Simulation summary

SbSI [Pnma, No. 62], point defect Cl(S), sublattice concentration 1/8
functional: PBEsol+D3
remark: doubtful: the moment doesn't fit the electron count, so bands are partly filled on this k-mesh
net spin moment of the cell: 0.629 μB
largest spin moment on one atom: 0.145 μB

Ge2BiSb3Te8 [Pm, No. 6], two-dimensional crystal, 1-layer
functional: rev-vdW-DF2
formation energy: -0.07 eV per atom

MoGe2 [Pnma, No. 62], (010) facet, 3.5 Å thick film
functional: PBE
work function: 4.44 eV

Mo4STe7 [Pm]
functional: PBE+D3(BJ)
mean spacing of the layers: 13.16 Å

IrCoGeSi [P21, No. 4]
functional: SevenNet-l3i5 (machine-learned potential)
shear modulus (Hill average): 45.56 GPa
Young's modulus (Hill average): 125.1 GPa
Poisson's ratio (Hill average): 0.373
longitudinal speed of sound in a polycrystal: 4.540 km/s
transverse speed of sound in a polycrystal: 2.045 km/s
elastic Debye temperature: 289.1 K

In2Al3As2P3 [Cm, No. 8]
functional: MACE-MPA-0 (machine-learned potential)
formation energy: -0.42 eV per atom

Au3Ag4In5 [Cm, No. 8]
functional: PW91
density of states within about 0.4 eV of the Fermi level: 0.293 states/eV per atom

L10 PdPt, neutral point defect V(Pd), 32-atom simulation cell
functional: r2SCAN
remark: doubtful
density of states within about 0.4 eV of the Fermi level: 1.442 states/eV per atom

HfZrO4 [I-4m2], (100) surface, 4.0 Å film
functional: PBEsol
ionization potential: 7.38 eV

Zr2TiSiO8 [I-4m2]
functional: MS2
remark: doubtful: it includes the strain energy of another functional's geometry
formation energy: -3.20 eV per atom

Ni2GeSi [Pmc21, No. 26]
functional: PBE
density of states at the Fermi level: 0.282 states/eV per atom

Hf3SnSi2Ge2O16 [Pmm2, No. 25]
functional: vdW-DF-cx
remark: doubtful: it includes the strain energy of another functional's geometry
formation energy: -2.68 eV per atom

Mg2Cd3Te5 [P1, No. 1], point defect Cl(Te) (site 5 of 5), sublattice concentration 1/15
functional: LAK
remark: doubtful: the moment doesn't fit the electron count, so bands are partly filled on this k-mesh
calculated widest gap near the Fermi level: 1.383 eV
calculated gap between filled and empty levels: 0.000 eV
expt.: Cd0.6Mg0.4Te (alloy, F-43m): band gap = 2.35 eV (film, 5 K)

rutile SnO2 [P42/mnm, No. 136], point defect Cl(O), sublattice concentration 1/32
functional: r2SCAN+D3(BJ)-ATM
remark: doubtful
substitution energy: 3.84 eV

Al2Cu [Cmcm, No. 63], (010) facet, 17.5 Å thick film
functional: PBEsol
density of states within about 0.2 eV of the Fermi level: 0.349 states/eV per atom

matlockite-type BaFI [P4/nmm, No. 129], (100) facet, 11.5 Å thick film
functional: PBE
surface energy: 0.36 J/m²

Al3In [Pm-3m, No. 221]
functional: PBE
density of states within about 0.4 eV of the Fermi level: 0.448 states/eV per atom
energy of mixing from Al and In in the Fm-3m structure: 167.3 meV/atom

NaLi2S3 [Amm2, No. 38]
functional: PBEsol
remark: doubtful: the gap is so narrow that the bands may be crossed or inverted
calculated band gap: 0.12 eV

zinc-blende HgSe [F-43m, No. 216], (110) facet, 8.8 Å thick film
functional: HSE06
electron affinity: 4.49 eV

Pd, neutral point defect V(Pd), 27-atom simulation cell
functional: r2SCAN
remark: doubtful
density of states within about 0.4 eV of the Fermi level: 1.514 states/eV per atom

NiCu5 [C2/m, No. 12], (100) facet, 11.4 Å thick film
functional: LDA
remark: doubtful: it includes the strain energy of another functional's geometry
surface energy: 2.11 J/m²

Li6La2C2SeS [Cm, No. 8]
functional: r2SCAN
remark: doubtful: it includes the strain energy of another functional's geometry
energy of mixing from Li3LaCS and Li3LaCSe in the P3m1 structure: 2.754 meV/atom

TaNbC2 [P-6m2, No. 187], (11-20) facet, 6.0 Å thick film
functional: PBE
density of states within about 0.2 eV of the Fermi level: 0.428 states/eV per atom

Ti2GeSi3 [C2, No. 5], (100) facet, 6.4 Å thick film
functional: PBE
work function: 4.23 eV